First-principles data

PET-OMat-S (machine-learned potential) predicts that In6Se7 (space group P21/m) (at 6 GPa) has an average volume per atom of 24 Å³/atom. Measurements on In6Se7 (P21) at ambient pressure find a volume of 25.55 Å³/atom (diffraction).
GFN1-xTB (tight binding) gives Sn₅Si₉ (space group R3m, #160) an average volume per atom of 25 Å³/atom.
AM05 predicts that LiAlF₄ (lithium tetrafluoroaluminate) (space group R-3m, #166) (under 2.5 GPa pressure) has an average volume per atom of 9 Å³/atom.
MACE-MPA-0 (machine-learned potential) predicts that MgAg₂ (space group Cmcm, #63) has an average volume per atom of 18 Å³/atom.
GGA-PBEsol gives Fe₂PtNi₅ (space group Pmmm, #47) ((100) in-plane biaxial strain of -2.4%) an average volume per atom of 11 Å³/atom.
SevenNet-l3i5 (machine-learned potential) predicts that ZnSi₂O₅ (space group Cmcm, #63) has an average volume per atom of 10 Å³/atom.
PET-MAD-S 1.6 (machine-learned potential) predicts that MgIrAs2 (space group R3m) (at 4.5 GPa) has an average volume per atom of 22 Å³/atom.
PET-OMat-S (machine-learned potential) gives HfTa₂Si₆ (space group C222, #21) ((010) in-plane biaxial strain of +1.6%) an average volume per atom of 16 Å³/atom.
r2SCAN meta-GGA gives SrHfN₂ (space group P4/nmm, #129) (under 20 GPa pressure) an average volume per atom of 15 Å³/atom.
optB88-vdW gives Ca₅OSe₄ (space group I4/mmm, #139) an average volume per atom of 24 Å³/atom.
r2SCAN meta-GGA predicts that Pb₃Hf₂O₇ (space group I4/mmm, #139) has an average volume per atom of 15 Å³/atom.
GGA-PBE predicts that Ga₂Pt (space group P4/mmm, #123) has an average volume per atom of 19 Å³/atom. In experiments on Ga2Pt (Fm-3m), the volume is 17.21 Å³/atom (diffraction).